Calculated properties

- trigonal TaMoS3Se [P3m1, No. 156], under uniaxial strain of +2% in the [1-100] direction: LDA volume 18 Å^3/atom
- rhombohedral Ti4Co7Ge3Si3 [R3m, No. 160], at 4 GPa: GGA-PBEsol volume 12 Å^3/atom
- rhombohedral Li4CuF5 [R-3m, No. 166]: PET-MAD-S 1.6 (machine-learned potential) lowest zone-center optical phonon frequency (negative if imaginary) -68.32 cm^-1
- WTe2, sheet, -0.8% uniaxial strain in its plane, at right angles to a shortest lattice vector: PET-OMat-S (machine-learned potential) energy relative to the unstrained structure 0.474 meV per atom, σ_2D (uniaxial, tensile positive) -0.585 N/m
- hexagonal RbLiO [P63/mmc, No. 194]: optB88-vdW volume 16 Å^3/atom; vs lab value: RbLiO (Pnma): volume = 17.11 Å³/atom (diffraction)
- Pb3SO6 [Cmcm]: rVV10 formation energy -1.4 eV atom⁻¹; vs lab value: Pb3SO6 (P21/m): formation enthalpy = -334.4 kcal/mol (298 K)
- cubic lanthanum manganite, at 2 GPa: CHGNet 0.3.0 (machine-learned potential) volume 12 Å^3/atom; vs lab value: LaMnO3 (Pnma) at ambient pressure: volume = 12.24 Å³/atom (298 K, diffraction)
- cubic zinc phosphide (Zn3P2) [Pn-3m, No. 224]: r²SCAN crystal density 4.760 g/cm^3, mean NN distance 2.445 Å, lattice parameter along the a axis 5.647 Å, average P-site bond length (6 nearest neighbors) 2.445 Å; vs lab value: Zn3P2 (tetragonal, P42/nmc): density = 4.54 g/cm³ (calculated from unit cell)